First-principles data

MoB (I41/amd), -3% uniaxial strain along [001]
functional: LDA
density of states within about 0.2 eV of the Fermi energy: 0.328 states/eV per atom

La4SeS4 (C2/m)
functional: PBEsol
density of states within about 0.2 eV of the Fermi energy: 0.468 states/eV per atom

Al4Co3Pt (P4/mmm)
functional: PBEsol
density of states within about 0.2 eV of the Fermi energy: 0.340 states/eV per atom
polycrystalline shear modulus in the Voigt-Reuss-Hill approximation: 108.4 GPa
Young's modulus (Voigt–Reuss–Hill average): 274.7 GPa
c11: 358.9 GPa
c12: 88.62 GPa
c13: 152.9 GPa

Sn2Cu2Ba (P4/nmm)
functional: r2SCAN
remark: doubtful
density of states within about 0.2 eV of the Fermi energy: 0.529 states/eV per atom

Al2U (Fd-3m), +1% [001] uniaxial strain
functional: HSE06
density of states within about 0.2 eV of the Fermi energy: 0.330 states/eV per atom
spin polarisation of the electronic states near the Fermi level: -18.01 %
maximum atom-resolved spin moment: 2.530 Bohr magnetons

AlFe4Hf3 (R-3m)
functional: PBEsol
density of states within about 0.2 eV of the Fermi energy: 0.892 states/eV per atom
polycrystalline shear modulus in the Voigt-Reuss-Hill approximation: 96.69 GPa
Young's modulus (Voigt–Reuss–Hill average): 247.7 GPa
c11: 312.1 GPa
c12: 119.5 GPa
c13: 132.9 GPa

Hf2Ti4PtSb (Pm)
functional: SG4
density of states within about 0.2 eV of the Fermi energy: 0.922 states/eV per atom

LaMnIn5 (P4/mmm), -1% biaxial strain in the (100) plane
functional: PBEsol
density of states within about 0.2 eV of the Fermi energy: 0.626 states/eV per atom
spin polarisation of the electronic states near the Fermi level: -30.52 %
maximum atom-resolved spin moment: 2.787 Bohr magnetons
strain energy: 2.513 meV per atom
average of the two in-plane principal stresses (tension taken as positive): -1.434 GPa

Re3S5Se (P3m1)
functional: rev-vdW-DF2
remark: doubtful: it relaxed to a cell whose proportions differ from the given one's by over 8%
density of states within about 0.2 eV of the Fermi energy: 0.926 states/eV per atom

CuTa (Cmcm)
functional: OFR2
density of states within about 0.2 eV of the Fermi energy: 0.698 states/eV per atom
mean Fermi velocity ⟨vF⟩: 3.735 10⁵ m/s

Al4N2AsSb (Pmm2), +2% (100) biaxial strain
functional: sX-LDA
density of states within about 0.2 eV of the Fermi energy: 0.170 states/eV per atom

NbPSe (P4/nmm), same cell size and shape as UPSe
functional: PBEsol
density of states within about 0.2 eV of the Fermi energy: 0.699 states/eV per atom

ZnZr4In5 (P4/mmm)
functional: rev-vdW-DF2
density of states within about 0.2 eV of the Fermi energy: 0.627 states/eV per atom

SnCo2Ti (P4/mmm)
functional: PBEsol+SOC
density of states within about 0.2 eV of the Fermi energy: 0.794 states/eV per atom
maximum atom-resolved spin moment: 0.822 Bohr magnetons
max. abs. orbital moment on a single atom: 0.046 Bohr magnetons
observed: SnCo2Ti (Fm-3m): ordered moment 1.03 μB (for Co, Moment per Co)

CoLu (Cmcm)
functional: r2SCAN
density of states within about 0.2 eV of the Fermi energy: 0.899 states/eV per atom
mean Fermi velocity ⟨vF⟩: 1.876 10⁵ m/s

FePt8 (I4/mmm)
functional: PBEsol
density of states within about 0.2 eV of the Fermi energy: 0.969 states/eV per atom
spin polarisation of the electronic states near the Fermi level: -4.01 %
maximum atom-resolved spin moment: 3.218 Bohr magnetons